| formula | symmetry | case | expt. | functional | remark | result |
|---|---|---|---|---|---|---|
| ordered GaTe₀.₅Se₀.₅ | - | 2D form, two layers, turned 180°, Te over a hollow | - | HSE06@PBE | doubtful | conduction band minimum below the vacuum level 4.21 eV |
| MgZnSn₂O₆ | Pm | 2 + 2 superlattice | - | DFT-PBEsol | - | density 5.951 g/cm³; mean nearest-neighbor separation 2.035 angstrom; lattice parameter a 7.050 angstrom; lattice constant b 3.417 angstrom; c lattice constant 9.813 angstrom; conventional unit cell angle β 92.74 degrees |
| SnS₂ | - | 2D form | - | PBE+D3(BJ) | - | conduction band minimum below the vacuum level 5.17 eV |
| ScVGaAs | Pmn2₁ | - | - | DFT-r2SCAN | - | computed band-gap energy 0.00 eV |
| CrSe₂ | - | 2D form, two layers, turned 180°, Se over Cr | - | rVV10 | - | work function φ 5.71 eV |
| Li₄In₂SbAs | P4/mmm | 1 + 1 superlattice | - | PET-OMAD-S (machine-learned potential) | doubtful: it relaxed to a cell whose proportions differ from the given one's by over 8% | Hill shear modulus 16.32 GPa; VRH Young's modulus 42.93 GPa; C11 68.75 GPa; C12 21.93 GPa; C13 29.35 GPa; C33 50.72 GPa |
| ZnAl2S4 | - | sheet, two layers, turned 180°, S over S | - | DFT-HSE06 | doubtful: this k-mesh is coarse for a metal | work function φ 3.14 eV |
| FeCoPt₂Pd₂Ni₂ | Pmmm | 1 + 1 superlattice | - | DFT (LDA) | - | computed band-gap energy 0.00 eV |
| ScGaInN3 | Pc | 2 + 2 superlattice | - | DFT-PBEsol | - | electron effective mass 0.21 m0 |
| anatase (TiO₂) | - | - | volume = 11.35 Å³/atom (298 K, diffraction) | PET-MAD-S 1.6 (machine-learned potential) | - | volume 11.3 Å3/atom |
| ScBiSe₂Te | - | 2D form | - | DFT-HSE06 | doubtful | conduction band minimum below the vacuum level 4.57 eV |
| NaLiSb₂Se₄ | P2₁/m | 2 + 2 superlattice | - | DFT-r2SCAN | - | mean Na–neighbor distance (6 nearest neighbors) 2.993 angstrom |
| TiSe₂ | - | 2D form, two layers, parallel, Se over Se | - | r2SCAN+D3(BJ) | - | lattice parameter a 3.536 angstrom; mean nearest-neighbor separation 2.548 angstrom; thickness between the outermost atoms 9.726 angstrom; spacing d between monolayer centers in the bilayer 6.672 angstrom |
| BiScO₃ | R3c | - | BiScO3 (C2): volume = 13.73 Å³/atom (diffraction) | DFT-PBE | - | volume 14.1 Å3/atom |
| YAuSn | P6₃mc | - | volume = 22.87 Å³/atom (diffraction) | DFT-PBE | - | volume 23.9 Å3/atom |
| NiFe₂Co | P6̄m2 | - | - | MEAM (force field) | - | Hill shear modulus 70.11 GPa; VRH Young's modulus 187.7 GPa; C11 291.3 GPa; C12 155.8 GPa; C13 127.0 GPa; C33 341.0 GPa |
| WTe₂ | - | 2D form, two layers, parallel, Te over a hollow | - | LDA (VWN) | - | computed band-gap energy 1.02 eV |
| TaNbMo₂As₄ | Pm | 1 + 1 superlattice | - | DFT-PBEsol | - | density of states within about 0.4 eV of the Fermi energy 0.560 states/eV per atom |
| Co₂AgCuSn₄ | P2/m | - | - | PW91 | - | density of states within about 0.4 eV of the Fermi energy 0.622 states/eV per atom |
| SrPd₂Ge₂ | I4/mmm | - | - | PET-OMat-S (machine-learned potential) | - | volume 20.5 Å3/atom |
| BaAsBr | Cc | - | - | DFT-PBEsol | - | E_form -1.05 eV atom⁻¹ |
| ordered NiS₀.₅Se₀.₅ | P6̄m2 | - | - | MACE-MPA-0 (machine-learned potential) | - | volume 14.5 Å3/atom |
| BiSbTe3 | - | sheet, two layers, parallel, Te over Te | - | PBE+D3(BJ) | - | ionisation energy 4.86 eV |
| Li4Cu2GeSb | P-4m2 | 1 + 1 superlattice | - | MACE-MPA-0 (machine-learned potential) | - | E_form -0.38 eV atom⁻¹ |